Formula	Symmetry	Case	Method	Remark	Result	lab value
Sn<sub>2</sub>Se<sub>3</sub> (tin selenide)	R-3m	-	SCAN+rVV10	-	density of states within about 0.2 eV of the Fermi energy 0.362 states/eV per atom	-
intermetallic V<sub>4</sub>CrFe	P4/mmm	-	HSE06	-	density of states within about 0.2 eV of the Fermi energy 0.427 states/eV per atom	-
intermetallic LaAg<sub>2</sub>Al<sub>2</sub>	I4/mmm	under uniaxial strain of +3% in the [110] direction	PBEsol	-	density of states within about 0.2 eV of the Fermi energy 0.598 states/eV per atom; strain energy E<sub>s</sub> 3.467 meV atom⁻¹; uniaxial stress σ (positive in tension) 1.805 GPa	-
Y<sub>2</sub>Ni<sub>2</sub>GeSi	P-6m2	lattice parameters set to La<sub>2</sub>Ni<sub>2</sub>GeSi values	PBEsol+U	-	density of states within about 0.2 eV of the Fermi energy 0.928 states/eV per atom	-
intermetallic Zn<sub>2</sub>ScPd<sub>3</sub>	P4/mmm	-	WC	-	density of states within about 0.2 eV of the Fermi energy 0.309 states/eV per atom	-
TiNiSi<sub>4</sub> (titanium nickel silicide)	P4/mmm	biaxially strained by +1.6% in the (100) plane, cell otherwise fixed	r2SCAN	-	density of states within about 0.2 eV of the Fermi energy 0.360 states/eV per atom; unscreened plasma energy averaged over polarisation directions 3.924 eV; direction-averaged ρλ 16.52 10⁻¹⁶ Ω m²; strain energy E<sub>s</sub> 8.326 meV atom⁻¹; half-trace of the in-plane stress tensor (compression negative) 5.511 GPa	-
Cd4Co	I4/m	+1.5% biaxial strain in the (001) plane	r2SCAN	doubtful: this method may have relaxed the cell to another structure than the given one	density of states within about 0.2 eV of the Fermi energy 0.373 states/eV per atom; strain energy E<sub>s</sub> -1.222 meV atom⁻¹; half-trace of the in-plane stress tensor (compression negative) -2.018 GPa	-
intermetallic Ag<sub>7</sub>Pt	Fm-3m	-	r2SCAN	-	density of states within about 0.2 eV of the Fermi energy 0.224 states/eV per atom	-
intermetallic WRhCu<sub>2</sub>	P4/mmm	-	WC	-	density of states within about 0.2 eV of the Fermi energy 1.106 states/eV per atom; Fermi velocity averaged over the Fermi surface 3.014 10⁵ m/s	-
Sn<sub>3</sub>SSe<sub>3</sub>Te<sub>2</sub>	P3m1	lattice parameters set to Zr<sub>3</sub>SSe<sub>3</sub>Te<sub>2</sub> values	rVV10	-	density of states within about 0.2 eV of the Fermi energy 0.407 states/eV per atom	-
cubic Laves phase NbCr<sub>2</sub>	-	under uniaxial strain of -1.2% in the [110] direction	SCAN	-	density of states within about 0.2 eV of the Fermi energy 1.056 states/eV per atom	-
GaBiS<sub>2</sub> (gallium bismuth sulfide)	P2/c	lattice parameters set to AlBiS<sub>2</sub> values	r2SCAN	-	density of states within about 0.2 eV of the Fermi energy 0.115 states/eV per atom	-
InGa<sub>3</sub>P<sub>2</sub>Bi<sub>2</sub>	Amm2	-	HSE06	-	density of states within about 0.2 eV of the Fermi energy 0.014 states/eV per atom; arithmetic mean of the Voigt and Reuss shear moduli 31.64 GPa; Hill Young's modulus E<sub>H</sub> 79.86 GPa; ν<sub>H</sub> 0.262; polycrystalline P-wave velocity 3.991 km s⁻¹; transverse sound velocity v<sub>t</sub> of the polycrystalline aggregate 2.267 km s⁻¹	-
MnAlTe (manganese aluminum telluride)	F-43m	-	LDA+SOC	not the ground state	density of states within about 0.2 eV of the Fermi energy 1.111 states/eV per atom; highest spin magnetic moment among all atomic sites 3.423 μ_B; magnitude of the largest atomic orbital magnetic moment 0.050 μ_B	-
MgSe<sub>2</sub> (magnesium selenide)	R-3m	biaxially strained by +3.6% in the (0001) plane, cell otherwise fixed	AM05	-	density of states within about 0.2 eV of the Fermi energy 0.101 states/eV per atom; strain energy E<sub>s</sub> 18.18 meV atom⁻¹; half-trace of the in-plane stress tensor (compression negative) 3.092 GPa	-
rocksalt TiN	Fm-3m	-	HSE06	-	density of states within about 0.2 eV of the Fermi energy 0.329 states/eV per atom; Fermi velocity averaged over the Fermi surface 9.094 10⁵ m/s	-
Cd<sub>4</sub>SnTe<sub>5</sub> (cadmium tin telluride)	I4/mmm	-	optB86b-vdW	-	density of states within about 0.2 eV of the Fermi energy 0.326 states/eV per atom	-
LuTiGe<sub>4</sub> (lutetium titanium germanide)	Amm2	-	rev-vdW-DF2	-	density of states within about 0.2 eV of the Fermi energy 0.349 states/eV per atom	-
Cu<sub>7</sub>Si (copper silicide)	Fm-3m	under uniaxial strain of -1% in the [110] direction	r2SCAN	-	density of states within about 0.2 eV of the Fermi energy 0.254 states/eV per atom; strain energy E<sub>s</sub> 0.673 meV atom⁻¹; uniaxial stress σ (positive in tension) -1.904 GPa	-
Hf2BSe	P63/mmc	on the lattice of Hf2CSe	HSE06	-	density of states within about 0.2 eV of the Fermi energy 0.314 states/eV per atom	-
LaAg2HgSi	I4mm	-	r2SCAN+SOC	-	density of states within about 0.2 eV of the Fermi energy 0.402 states/eV per atom	-
Mo4IrPt3	Amm2	-	HSE06	-	density of states within about 0.2 eV of the Fermi energy 0.419 states/eV per atom	-
ZrSnSe3Te	P3m1	on the lattice of ZrTiSe3Te	AM05+SOC	-	density of states within about 0.2 eV of the Fermi energy 0.248 states/eV per atom	-
intermetallic NbWRuCu	Pmm2	-	HISS	-	density of states within about 0.2 eV of the Fermi energy 0.587 states/eV per atom; Fermi velocity averaged over the Fermi surface 4.331 10⁵ m/s	-
intermetallic Cu<sub>7</sub>Co	Fm-3m	lattice parameters set to Rh<sub>7</sub>Co values	HSE06	-	density of states within about 0.2 eV of the Fermi energy 0.260 states/eV per atom; DOS spin polarization near E<sub>F</sub> 2.85 %; highest spin magnetic moment among all atomic sites 2.098 μ_B	-
D019 Mn<sub>3</sub>Ge	-	+0.8% biaxial strain parallel to (0001)	LDA (VWN)	-	density of states within about 0.2 eV of the Fermi energy 1.417 states/eV per atom; DOS spin polarization near E<sub>F</sub> -6.46 %; highest spin magnetic moment among all atomic sites 2.785 μ_B	unstrained Mn3Ge (hexagonal, breathing kagome, P63/mmc): ordered moment = 2.2 μB (for Mn, 10 K, polarized neutron diffraction)
VNb<sub>3</sub>CN<sub>3</sub>	P3m1	-	LDA	-	density of states within about 0.2 eV of the Fermi energy 0.419 states/eV per atom	-
intermetallic Pt<sub>2</sub>Pd<sub>2</sub>Cd	Immm	-	PBEsol	-	density of states within about 0.2 eV of the Fermi energy 1.122 states/eV per atom; arithmetic mean of the Voigt and Reuss shear moduli 61.69 GPa; Hill Young's modulus E<sub>H</sub> 168.1 GPa; ν<sub>H</sub> 0.363; polycrystalline P-wave velocity 4.315 km s⁻¹; transverse sound velocity v<sub>t</sub> of the polycrystalline aggregate 2.002 km s⁻¹	-
Ta5Rh	P4/mmm	-2% biaxial strain in the (001) plane	r2SCAN+SOC	-	density of states within about 0.2 eV of the Fermi energy 0.762 states/eV per atom; half-trace of the in-plane stress tensor (compression negative) -6.141 GPa	-
B20 NiSi	-	-	HSE12s	-	density of states within about 0.2 eV of the Fermi energy 0.241 states/eV per atom	-
FeCu<sub>4</sub>S<sub>4</sub> (iron copper sulfide)	I-42m	-	HISS	-	density of states within about 0.2 eV of the Fermi energy 0.255 states/eV per atom; DOS spin polarization near E<sub>F</sub> 90.96 %; highest spin magnetic moment among all atomic sites 3.692 μ_B	-
MgHfBi	P4/nmm	-	r2SCAN+SOC	-	density of states within about 0.2 eV of the Fermi energy 0.358 states/eV per atom	-